First-principles data

With rVV10, we obtain for C5H6N2O5 (P-1) (at 1 GPa) a mean atomic volume of 8.6 Å³ per atom. In the lab, C5H6N2O5 (P-1) at ambient pressure shows a volume of 9.51 Å³/atom (298 K, diffraction).